Calculated properties

K2 S2 Zn1 in No. 72 by HSE06 hybrid DFT (remark: doubtful: it includes the strain energy of another functional's geometry) → ΔH$_f$ -1.16 eV/atom
La2Zn5In3 in P-4m2 by PET-OMat-S (machine-learned potential) → bulk modulus B 59 GPa
Au2 Ge1 in No. 225, at the lattice parameters of Au$_2$Si by WC → N(E) within ~0.2 eV of E$_F$ 0.373 states/eV per atom, avg. Fermi velocity v$_F$ 10.91 10⁵ m/s
Nb3Si2 in P4/mbm, -2% biaxial strain in the (110) plane by PET-OMat-S (machine-learned potential) → atomic volume 15.7 Å^3/atom
beta-SiC by HSE06 hybrid DFT (remark: doubtful: it includes the strain energy of another functional's geometry) → ΔH$_f$ -0.31 eV/atom [experimental value: formation enthalpy = -73.1 kJ/mol (give or take 0.033, at 298 K)]
B1 Ga1 N2 in No. 156, -2% (0001) biaxial strain by MVS → m$_h$* (harmonic average over directions) 0.729 m0
Se1 Sn1 Te1 Zn1 in No. 9 by PET-OMAD-S (machine-learned potential) → bulk modulus B 33 GPa
Cs2 I1 N3 in No. 127 by SevenNet-0 (machine-learned potential) → atomic volume 32.6 Å^3/atom
Nb, -1.6% (110) biaxial strain by optB88-vdW → atomic volume 18.2 Å^3/atom [experimental value: unstrained Nb (Im-3m): volume = 18.56 Å³/atom (diffraction)]
Cu1 Hf1 Rh1 Zn1 in No. 119 by PET-OMat-S (machine-learned potential) → bulk modulus B 151 GPa
Hf2 S6 Se4 Sn3 in No. 156, at a pressure of 3 GPa by rev-vdW-DF2 → m$_h$* (harmonic average over directions) 0.485 m0
wurtzite MgTe in P63mc by DFT (PBEsol) → electron effective mass 0.17 m0